tetragonal KIF (I4/mmm)
functional: HSE
calculated direct band gap: 2.28 eV

FeCr(BO3)2 (R32)
functional: r2SCAN+rVV10
calculated direct band gap: 1.23 eV

gamma-CuBr (F-43m)
functional: HSE
calculated direct band gap: 2.22 eV
measured: band gap 3.05 eV (zinc blende, 298 K)

monoclinic BaCsAsP6 (P21)
functional: GGA-PBEsol
calculated direct band gap: 1.73 eV

hexagonal K3P (P63/mmc)
functional: HSE
calculated direct band gap: 0.95 eV

Co3PtO6 (R3)
functional: r²SCAN
calculated direct band gap: 0.41 eV

monoclinic Ti6Li2O13 (C2/m)
functional: HSE
calculated direct band gap: 4.63 eV
measured: band gap 3.52 eV (powder)

orthorhombic TaNaO3 (Pnma)
functional: GGA-PBE
calculated direct band gap: 2.68 eV
measured: band gap 4.0 eV (orthorhombic perovskite)